η2-AlCu [C2/m], Ni substituting for Cu (site 2 of 3), 1 in 15 by DFT-r2SCAN -> lattice parameter a 11.95 Å, lattice parameter b 4.055 Å, unit-cell parameter c 6.831 Å, ⟨d⟩ from the doped site to its 11 NNs 2.550 Å, volume change per atom -0.545 %
ScPdGa [P-6m2] by DFT-PBEsol -> D(E) averaged from about 0.4 eV below to about 0.4 eV above EF 0.655 states/eV per atom
Hf2BN [Cmcm], (100) surface, 8.3 Å film by DFT-HSE06 (remark: doubtful) -> D(E) averaged from about 0.2 eV below to about 0.2 eV above EF 0.347 states/eV per atom
antiperovskite Ba3SnO [Pm-3m] by MACE-MPA-0 (machine-learned potential) -> atomic volume 33.2 A^3/atom; vs lab value: volume = 32.34 Å³/atom (diffraction)
Bi4InTe7 [P-3m1, trigonal] by r2SCAN+D3(BJ) -> D(E) averaged from about 0.4 eV below to about 0.4 eV above EF 0.207 states/eV per atom
GaNi4Sc [F-43m, cubic], Au_Ni center, 1 out of 16 by r2SCAN+rVV10 -> D(E) averaged from about 0.4 eV below to about 0.4 eV above EF 0.733 states/eV per atom
4Hc-tantalum diselenide [P6_3mc, hexagonal], Sn_Ta center (site 1 of 2), 1 out of 12 by r2SCAN+D3(BJ) -> substitution energy 3.50 eV
ordered Cs0.5Rb0.5SbS2 [C2, monoclinic], (100) facet, 19.7 Å thick film by vdW-DF-C09 (remark: doubtful: it includes the strain energy of another functional's geometry) -> surface energy σ 0.33 J m⁻²